{"compound": "Y2LuScO6", "space_group": "R3, #146", "system": "ordering with R3 symmetry, 23% of pairs unlike", "method": "LAK", "calculated band gap [eV]": 5.12}
{"compound": "Cs2TlBiBr6", "space_group": "Fm-3m, #225", "system": "(001)-plane biaxial strain: -0.75%", "method": "PBE", "total energy per atom referenced to zero strain [meV per atom]": 0.622, "mean in-plane normal stress in the tension-positive convention [GPa]": -0.277}
{"compound": "ScBiTi2O6", "space_group": "R3", "method": "r²SCAN", "electronic density of states near the Fermi level (within about 0.2 eV) [states/eV per atom]": 0.414, "spin polarization P close to the Fermi level [%]": 93.13, "max. atomic spin moment m_s [μ_B]": 0.845}
{"compound": "InGaS2", "system": "sheet", "method": "r²SCAN", "calculated minimum direct energy gap [eV]": 2.461}
{"compound": "Pb2AlNbO6", "space_group": "Pmm2, #25", "method": "r²SCAN", "remark": "doubtful", "electron band mass [m_e]": 0.97}
{"compound": "GaB4N5", "space_group": "R3m, #160", "system": "(10-10)-plane biaxial strain: +1%", "method": "r²SCAN", "lattice constant c [Å]": 33.61, "crystallographic density D_x [g/cm^3]": 4.319, "mean NN distance [Å]": 1.579, "shortest bond length from N to its first coordination sphere [Å]": 1.518, "maximum first-shell N–neighbour separation r_max [Å]": 1.652, "ε_⊥ (normal to the (10-10) plane) [%]": -0.367}
{"compound": "IrMoO5", "space_group": "Amm2, #38", "system": "(001)-plane biaxial strain: +0.8%", "method": "PBEsol", "electronic density of states near the Fermi level (within about 0.2 eV) [states/eV per atom]": 0.279, "mean in-plane normal stress in the tension-positive convention [GPa]": 4.412}
{"compound": "BaCuSnO4", "space_group": "I4mm, #107", "method": "PBE+D3(BJ)", "E_f [eV/atom]": -1.38}
{"compound": "Hf2TiSiO8", "space_group": "I-4m2, #119", "method": "HSE06", "calculated minimum direct energy gap [eV]": 5.545}
{"compound": "MnFePtCo5", "space_group": "Pmmm", "system": "-2.4% uniaxial strain along [001]", "method": "PBEsol", "max. atomic spin moment m_s [μ_B]": 2.515, "total energy per atom referenced to zero strain [meV per atom]": 6.202, "longitudinal stress in uniaxial tension (+) or compression (−) [GPa]": -7.254}
{"compound": "BiTiO3", "space_group": "R3m", "method": "MACE-MPA-0 (machine-learned potential)", "remark": "without LO-TO splitting", "highest phonon wavenumber at q = 0 (without LO–TO splitting) [cm^-1]": 454}
{"compound": "CaIn2Te4", "space_group": "I-4", "method": "AM05", "remark": "without LO-TO splitting", "highest phonon wavenumber at q = 0 (without LO–TO splitting) [cm^-1]": 182}
{"compound": "ThTi2O6", "space_group": "C2/c, #15", "system": "uniaxial strain ε = -0.5% along [010]", "method": "HSE06", "calculated band gap [eV]": 4.90}
{"compound": "TiSSe", "system": "sheet, isotropic in-plane strain of +2.4%", "method": "PET-OMAD-S (machine-learned potential)", "total energy per atom referenced to zero strain [meV per atom]": 8.885, "mean normal membrane stress (tension positive) [N/m]": 1.718}
{"compound": "ordered Hf0.5Ti0.5C", "space_group": "P4/mmm, #123", "method": "WC", "electronic density of states near the Fermi level (within about 0.2 eV) [states/eV per atom]": 0.151, "average electron speed at the Fermi level [10⁵ m/s]": 5.167}
{"compound": "BaCu3Ga4", "space_group": "P4/mmm, #123", "method": "r²SCAN", "electronic density of states near the Fermi level (within about 0.2 eV) [states/eV per atom]": 0.426}
{"compound": "monoclinic HfO2", "space_group": "P2_1/c, #14", "method": "PW91", "remark": "doubtful: it includes the strain energy of another functional's geometry", "energy relative to the fluorite phase [meV per atom]": -79.77}
{"compound": "BaHg2Si2Se7", "space_group": "Pc, #7", "system": "(001)-plane biaxial strain: +1%", "method": "PBE", "electron band mass [m_e]": 0.32}
{"compound": "tetragonal SrRuO3", "space_group": "I4/mcm, #140", "method": "PBE", "volume per atom [Å^3/atom]": 12.4, "expt.": "SrRuO3 (Pnma): volume = 12.08 Å³/atom (diffraction)"}
{"compound": "RbF", "space_group": "F-43m, #216", "method": "SevenNet-0 (machine-learned potential)", "energy difference ΔE with respect to the Pm-3m phase [meV per atom]": -10.35}
{"compound": "Al3As2Sb", "space_group": "Cm, #8", "method": "PBEsol+D3(BJ)", "remark": "doubtful: it includes the strain energy of another functional's geometry", "E_f [eV/atom]": -0.22}
{"compound": "NaAgSc2S4", "space_group": "C2/m, #12", "system": "at 1 gigapascals", "method": "PBEsol", "a [Å]": 14.40, "b-axis length [Å]": 3.660, "lattice constant c [Å]": 6.327, "crystallographic density D_x [g/cm^3]": 3.869, "mean NN distance [Å]": 2.589, "average Sc-site bond length (6 nearest neighbors) [Å]": 2.565}
{"compound": "HfS2", "system": "sheet", "method": "RPBE", "electron band mass [m_e]": 0.42}
{"compound": "VSi5C6", "space_group": "P-4m2, #115", "system": "uniaxial strain ε = +2.25% along [001]", "method": "GFN1-xTB (tight binding)", "electronic density of states near the Fermi level (within about 0.4 eV) [states/eV per atom]": 0.392, "total energy per atom referenced to zero strain [meV per atom]": 3.259, "longitudinal stress in uniaxial tension (+) or compression (−) [GPa]": 4.120}
{"compound": "TiW2NbCo8", "space_group": "R3m", "method": "PBEsol", "volume per atom [Å^3/atom]": 11.8}
{"compound": "Ba2SrHf3O9", "space_group": "Pmm2, #25", "method": "vdW-DF-cx", "remark": "doubtful: it includes the strain energy of another functional's geometry", "E_f [eV/atom]": -3.75}
{"compound": "FePt2Ni9", "space_group": "Cmmm, #65", "method": "PBE", "E_f [eV/atom]": -0.07}
{"compound": "ScCo3P2", "space_group": "P6/mmm", "method": "r²SCAN", "electronic density of states near the Fermi level (within about 0.2 eV) [states/eV per atom]": 0.508, "spin polarization P close to the Fermi level [%]": 34.58, "max. atomic spin moment m_s [μ_B]": 0.082}
{"compound": "VMoCl6", "space_group": "P-31m, #162", "system": "ε_biax = +2% in the (10-10) plane, all other strains zero", "method": "rVV10", "calculated band gap [eV]": 0.00}
{"compound": "ordered BaHf0.5Zr0.5O3", "space_group": "P4/mmm, #123", "system": "uniaxial strain ∥ [100]: +4.5%, transverse dimensions constant", "method": "PBE", "total energy per atom referenced to zero strain [meV per atom]": 23.82, "longitudinal stress in uniaxial tension (+) or compression (−) [GPa]": 11.14}
{"compound": "ordered Hf0.2Zr0.8N", "space_group": "C2/m, #12", "method": "SevenNet-l3i5 (machine-learned potential)", "remark": "without LO-TO splitting", "highest phonon wavenumber at q = 0 (without LO–TO splitting) [cm^-1]": 485}
{"compound": "CoNi7Ge4Si4", "space_group": "Pm, #6", "system": "(010)-plane biaxial strain: +2%", "method": "r²SCAN", "electronic density of states near the Fermi level (within about 0.4 eV) [states/eV per atom]": 0.294, "total energy per atom referenced to zero strain [meV per atom]": 2.236, "mean in-plane normal stress in the tension-positive convention [GPa]": 1.583}